{"formula": "ferroelectric orthorhombic zirconium oxide(100) slab", "case": "5.3 Å thin film", "xc": "HSE06@PBE", "calculated lowest direct bandgap [eV]": 5.663, "lab value": "bulk ZrO2 (monoclinic, P21/c): smallest direct gap = 5.3 eV (electron energy loss spectroscopy)"}
{"formula": "In2AlP2Sb(100) slab", "sg": "Imm2, No. 44", "case": "6.3 Å thin film", "xc": "HSE06@PBE", "calculated lowest direct bandgap [eV]": 1.153}
{"formula": "CdBiO2Br", "sg": "P21/m", "case": "(010) surface, 6.3 Å film", "xc": "HSE06", "calculated lowest direct bandgap [eV]": 4.087}
{"formula": "CuPt-type InGaAs2", "xc": "r2SCAN", "remark": "doubtful: the gap is so narrow that the bands may be crossed or inverted", "calculated lowest direct bandgap [eV]": 0.118, "lab value": "Ga0.5In0.5As (alloy, F-43m): band gap = 0.72 eV (polycrystal, 300 K, direct, n = 5e16 to 2.5e18 cm-3, photoconductivity)"}
{"formula": "Cd2SSe(11-20) slab", "sg": "P3m1, No. 156", "case": "6.3 Å thin film", "xc": "PBE0@PBE", "calculated lowest direct bandgap [eV]": 3.468}
{"formula": "thallium hexachlorostannate (Tl2SnCl6)", "sg": "Fm-3m, No. 225", "xc": "LDA", "calculated lowest direct bandgap [eV]": 1.687}
{"formula": "Cd2SeTe", "sg": "R3m, No. 160", "xc": "revTPSS", "calculated lowest direct bandgap [eV]": 0.420}
{"formula": "Cd2Zn3S3Se2(11-20) slab", "sg": "R3m, No. 160", "case": "3.9 Å thin film", "xc": "LDA", "calculated lowest direct bandgap [eV]": 2.398}